Calculated properties

Crystal	Space group	Case	Theory	Calculated band-gap energy [eV]	observed
tetragonal Fe2IrPd	P4/mmm	(001) biaxial strain, ε = -0.8%	DFT (PBE)	0.0	-
orthorhombic YBa2Cu3O7	Pmmm	[010]–[100] shear strain: +2.25%	DFT (r2SCAN)	0.0	-
orthorhombic SnPbZr2O6	Pmm2	+1.5% [010] uniaxial strain, lateral dimensions fixed	DFT (PBE)	1.7	-
tetragonal InGa3Al2P6	P-4m2	-	DFT (PBE)	1.4	-
W2MoO9	Cmmm	-	HSE06@PBE	1.9	-
alpha-Li2O	-	(111) biaxial strain, ε = +1%	GW (G₀W₀@PBE)	7.3	unstrained Li2O (Fm-3m): band gap = 8.0 eV
monoclinic TaNbO5	P2/m	-	HSE06@PBE	4.6	-
monoclinic PtNiGeSi	P2_1/m	[001]–[010] shear strain: +2.25%	DFT (r2SCAN)	0.0	-
cubic AlLaO3	Pm-3m	+2% strain applied along the [110] axis	GW (G₀W₀@PBE)	4.5	unstrained AlLaO3 (R-3c): band gap = 5.6 eV (single crystal, optical measurement)
CuPt-ordered InP0.5As0.5	-	-	r²SCAN0	1.7	-
orthorhombic Cs2Pb2Cl3I3	Pmmm	-	HSE06@PBE	1.9	-
tetragonal Sr3HfZr2O9	P4/mmm	-	DFT (PBE)	3.4	-
LiMgF3	Pm-3m	-	PBE+D3(BJ)	6.0	-
monoclinic Ga3SbSe3Te3	Cm	-	DFT (PBEsol)	0.0	-
orthorhombic ScTaAl2	Pmn2_1	-	LAK	0.0	-
wurtzite AlAs	P6_3mc	(10-10) biaxial strain, ε = -2%	PBE0	2.8	unstrained AlAs (zincblende, F-43m): band gap = 2.15 eV (300 K, indirect)
Sn3MgO4	P4mm	-	HSE06@PBE	1.0	-
C54 TiSi2	Fddd	+2.25% biaxial strain in the (001) plane	DFT (PBE)	0.0	unstrained TiSi2 (face-centred orthorhombic, Fddd): band gap = 0 eV (a metal, no gap)
As2Te3	-	freestanding sheet	TPSS	0.7	-
GaAl2P3	Cmc21	Cmc21 order with 33% unlike pairs	PBE+D3	1.8	-
tetragonal CoNi2Al3	P4/mmm	under biaxial strain of +2% in the (001) plane, other dimensions fixed	DFT (PBEsol)	0.0	-
ScMnO3	P63/mmc	-	DFT (PBE)	0.0	-
Nb2C	Fd-3m	-	DFT (PBEsol)	0.0	NbC0.5 (alloy, orthorhombic): band gap = 0 eV (a metal, no gap)
trigonal ordered Ga0.5Al0.5As	P3m1	(0001) biaxial strain, ε = -1%	HSE06@PBE	1.5	-